DFT results

MgSO4 in Cmcm, at 7.5 GPa
functional: DFT-LDA
elastic Debye temperature: 700.5 K

ScWN3 in #11
functional: DFT (PBEsol)
remark: doubtful
static permittivity: 23

HfZr5C3N3 in #156
functional: MACE-MPA-0 (machine-learned potential)
remark: without LO-TO splitting
top optical phonon: 659 cm-1

MgSc2CSb in #123
functional: SevenNet-0 (machine-learned potential)
energy of formation: -0.7 eV/atom

HfTiSe3S in #5
functional: HSE06 hybrid DFT
remark: doubtful: it includes the strain energy of another functional's geometry
energy of formation: -1.4 eV/atom

Cs2Cd2SnTe4 in #12
functional: r2SCAN meta-GGA
remark: without LO-TO splitting
top optical phonon: 160 cm-1

LaNiO2 in P4/mmm, -2.4% biaxial strain in the (001) plane
functional: DFT (PBEsol)
lowest optical phonon at the zone centre (negative if imaginary): 97.86 cm⁻¹

V3GaO8 in #8, -3.6% uniaxial strain along [010]
functional: r2SCAN meta-GGA
lowest optical phonon at the zone centre (negative if imaginary): 129.5 cm⁻¹

HfSn2O6 in P-31m, +2.4% uniaxial strain along [0001]
functional: N12
remark: without LO-TO splitting
top optical phonon: 708 cm-1

ZrSb2 in #140
functional: DFT (PBEsol)
density of states within about 0.2 eV of the Fermi level: 0.184 states/eV per atom
Drude plasma energy (mean over directions): 1.533 eV
Drude plasma energy (in the basal plane): 1.467 eV
resistivity times mean free path, ρλ (mean over directions): 93.18 10⁻¹⁶ Ω m²
resistivity times mean free path, ρλ (in the basal plane): 103.8 10⁻¹⁶ Ω m²

NaAlS2 in #164
functional: HSE12
calculated smallest direct gap: 4.593 eV

Cd4STe3 in #25
functional: HSE06 hybrid DFT
calculated band gap: 1.3 eV

GaP in #187
functional: DFT (PBEsol)
remark: without LO-TO splitting
top optical phonon: 228 cm-1
expt.: GaP (F-43m): highest zone-centre phonon = 364.2 cm⁻¹ (far-infrared ellipsometry)

Rb2PdAsP in #11
functional: DFT (PBEsol)
volume: 29 Å³/atom

Cd2HgZnTe4 in P3m1, +6.75% shear strain between [0001] and [11-20]
functional: DFT (PBEsol)
energy relative to the unstrained cell: 5.841 meV/atom
shear stress: 0.845 GPa

rock-salt CdS in Fm-3m, +1% biaxial strain in the (110) plane
functional: r2SCAN meta-GGA
remark: without LO-TO splitting
top optical phonon: 139 cm-1
expt.: CdS (F-43m): highest zone-centre phonon = 246 cm⁻¹ (film, 4.1 nm, 100 K, in situ resonant Raman)